{"compound": "monoclinic BaAg2SiSe2Te2", "space_group": "C2", "method": "TASK", "electron effective mass [mₑ]": 0.47}
{"compound": "MgO", "system": "uniaxially strained by +1.5% along [111]", "method": "HSE06", "calculated direct band gap [eV]": 6.463, "observed": "unstrained MgO (magnesia, Fm-3m): band gap = 7.8 eV"}
{"compound": "WNi2Pt2", "space_group": "C2/m", "method": "HSE06", "formation energy per atom [eV per atom]": -0.2}
{"compound": "hexagonal Sc4SnN2Se", "space_group": "P-6m2", "method": "PBEsol", "resistivity ρ at 300 K [μΩ cm]": 21}
{"compound": "tetragonal K2TeBr4I2", "space_group": "I4/m", "method": "LDA", "hole effective mass (harmonic mean over directions) [mₑ]": 1.057}
{"compound": "rhombohedral BaScB2O6", "space_group": "R-3", "method": "SevenNet-0 (machine-learned potential)", "mean atomic volume [Å³/atom]": 14}
{"compound": "SrRu2GeAs", "space_group": "I4mm", "system": "+2% biaxial strain in the (001) plane", "method": "HISS", "calculated band gap [eV]": 0.0}
{"compound": "trigonal Ca2In2S5", "space_group": "P-3m1", "system": "ε_biax = +1.6% in the (0001) plane", "method": "rVV10", "strain-induced change in total energy [meV atom⁻¹]": 3.511, "mean in-plane stress σ_∥ (positive = tensile) [GPa]": 1.340}
{"compound": "MnFe2", "space_group": "Cmcm", "system": "+1.2% biaxial strain in the (100) plane", "method": "r2SCAN", "minimum optical phonon frequency ω_min at the Γ point (imaginary modes negative) [1/cm]": 162.2}
{"compound": "h-BN", "space_group": "P63/mmc", "method": "GW (G0W0 from r2SCAN)", "calculated direct band gap [eV]": 6.590, "observed": "BN (hexagonal (layered), P63/mmc): smallest direct gap = 6.42 eV (film, 300 K, photocurrent excitation spectroscopy)"}
{"compound": "ZrIrAl", "space_group": "P63/mmc", "method": "PET-OMat-S (machine-learned potential)", "remark": "without LO-TO splitting", "highest optical phonon frequency at Γ [1/cm]": 305}
{"compound": "trigonal ordered Sn0.5Ge1.5C", "space_group": "P3m1", "system": "under 5 GPa pressure", "method": "r2SCAN+SOC", "DOS within ~0.2 eV of E_F [states/eV per atom]": 0.127}
{"compound": "tetragonal Ti2ZnSi", "space_group": "P4/mmm", "method": "r2SCAN", "formation energy per atom [eV per atom]": -0.4}
{"compound": "tetragonal LaCu2Zn2", "space_group": "I4/mmm", "system": "ε_biax = +2% in the (110) plane", "method": "r2SCAN+D3(BJ)", "mean atomic volume [Å³/atom]": 18}
{"compound": "trigonal WMoC", "space_group": "P-3m1", "method": "PET-MAD-S 1.6 (machine-learned potential)", "isotropic shear modulus μ (Hill approximation) [GPa]": 120.0, "Young's modulus (Voigt–Reuss–Hill average) [GPa]": 315.6, "C11 [GPa]": 452.7, "C12 [GPa]": 188.7, "C13 [GPa]": 205.4, "C33 [GPa]": 457.7}
{"compound": "Ca2AlF8", "space_group": "C2/m", "method": "PBEsol", "formation energy per atom [eV per atom]": -3.4}